Calculated properties

We ran r2SCAN on CdMgO3Zn in P3m1 (-2% biaxial strain in the (11-20) plane) (remark: doubtful) and found that its hole conductivity effective mass (directional harmonic mean) is 1.112 m₀.
We ran PBEsol on Bi3GaIn3Sb in Pmm2 (+0.5% uniaxial strain along [100]) and found that its longest center-to-vertex distance in the Bi coordination polyhedron is 3.135 Å and its mean ε_trans is -0.196 %.
When a sheet of S3SeV2 (on the lattice of Mo2S3Se) is calculated with r2SCAN, the net magnetization is 0.33 μ_B/atom.
We ran PBEsol on BaSc2Zr in P-6m2 and found that its ρ is 4.739 g/cm^3, its mean nearest-neighbour distance is 3.178 Å, its cell length a is 3.381 Å, its lattice parameter c is 11.27 Å and its ⟨d_NN⟩ (Sc site, 12-fold coordination) is 3.408 Å.
Experiment gives GeMgN2 (Pna21) a band gap of 4.28 eV (film, optical transmittance). When GeMgN2 in P3m1 is calculated with PBE (remark: doubtful: the gap is so narrow that the bands may be crossed or inverted), the calculated E_gap is 0.09 eV.
When Li3P in P6/mmm is calculated with HSE06@PBE, the calculated lowest direct band-gap energy E_dir is 2.198 eV.
When CuZnZr6 in Pm-3 is calculated with PBEsol, the density of electronic states g(E) within roughly 0.2 eV on either side of the Fermi level is 1.083 states/eV per atom.
We ran LDA on TiVCN in R3m and found that its density of electronic states g(E) within roughly 0.2 eV on either side of the Fermi level is 0.412 states/eV per atom and its mean magnitude of the group velocity on the Fermi surface is 4.351 10⁵ m/s.
We ran LDA on MgO5Zn4 in R3m and found that its E_form is -2.00 eV/atom.
We ran LDA+U on Cu2InO4Sc in C2/m (-3% biaxial strain in the (010) plane) (remark: doubtful) and found that its hole conductivity effective mass (directional harmonic mean) is 2.032 m₀.
When Co2Ni3Si10 in Immm is calculated with GFN1-xTB (tight binding), the V/N is 14.3 Å³/atom.
We ran PET-OMat-S (machine-learned potential) on Al3As5Ga3Sb in P3m1 and found that its bulk modulus K is 61 GPa.
We ran PBEsol on Al2Ga2InN5 in R3m and found that its calculated E_gap is 0.96 eV.
We ran r2SCAN on SiGe5N8 in Cc (-0.8% biaxial strain in the (001) plane) and found that its V/N is 11.9 Å³/atom.
We ran HSE06@PBE on Cd4Te3Se in P-43m and found that its calculated E_gap is 1.42 eV.
When Co4GeMg in P-6m2 (at 5 GPa) is calculated with PBE, the spin polarization ratio near the Fermi energy is -59.37 % and the highest spin magnetic moment among all atomic sites is 1.260 Bohr magnetons.